Calculated properties

BaTm2NiO5 (Pnma)
functional: r²SCAN
V/N: 13.1 A^3/atom
experimental value: volume = 13.37 Å³/atom (diffraction)

Bi$_{2}$SrO$_{4}$ (#12)
functional: r2SCAN+rVV10
V/N: 17.8 A^3/atom

RhBe (Pm-3m)
functional: GGA-PBEsol
V/N: 10.4 A^3/atom

Ti$_{3}$CoS$_{6}$ (#148)
functional: r²SCAN
V/N: 17.2 A^3/atom

Y$_{2}$BaO$_{4}$ (#62)
functional: HSE
V/N: 15.5 A^3/atom

AgBa$_{6}$O$_{2}$ (#12)
functional: HSE
V/N: 41.5 A^3/atom

CaCdC$_{2}$O$_{6}$ (#148)
functional: r²SCAN
V/N: 11.9 A^3/atom

Y$_{2}$SeO$_{6}$ (#19)
functional: r²SCAN
V/N: 12.3 A^3/atom

CdNa (#227)
functional: r²SCAN
V/N: 23.8 A^3/atom

TiCu$_{3}$S$_{4}$ (#215)
functional: r²SCAN
V/N: 20.2 A^3/atom

ZnMg$_{2}$S$_{3}$ (#9)
functional: r2SCAN+rVV10
V/N: 21.4 A^3/atom

MgO (#225)
functional: r²SCAN
V/N: 9.2 A^3/atom
experimental value: volume = 9.35 Å³/atom (300 K, diffraction)

Li6CuIn12 (R-3)
functional: r2SCAN+rVV10
V/N: 21.0 A^3/atom

Ba5Co5O14 (P-3m1)
functional: r²SCAN
V/N: 13.6 A^3/atom

Ca5Al2 (Ibam)
functional: r²SCAN
V/N: 32.0 A^3/atom

Zr$_{3}$NaTe$_{6}$ (#164)
functional: r²SCAN
V/N: 30.7 A^3/atom

AuKSe$_{2}$ (#127)
functional: r²SCAN
V/N: 27.8 A^3/atom
experimental value: volume = 27.16 Å³/atom (diffraction)

CdAg$_{2}$SiSe$_{3}$S (#8)
functional: r²SCAN
V/N: 24.8 A^3/atom

AlGd$_{3}$O (#127)
functional: r²SCAN
V/N: 22.2 A^3/atom

La$_{3}$Sb$_{2}$Te (#71)
functional: r2SCAN+rVV10
V/N: 34.4 A^3/atom

Bi$_{2}$S$_{3}$O$_{12}$ (#148)
functional: HSE
V/N: 17.5 A^3/atom

alpha-Bi$_{2}$O$_{5}$Se (#39)
functional: r2SCAN+D4
V/N: 15.9 A^3/atom
experimental value: volume = 15.91 Å³/atom (293 K, diffraction)

Fe$_{2}$P$_{2}$O$_{7}$ (#2)
functional: r2SCAN+U
V/N: 11.2 A^3/atom
experimental value: volume = 11.12 Å³/atom (diffraction)

α-Ga$_{5}$Fe$_{6}$
functional: r²SCAN
V/N: 13.2 A^3/atom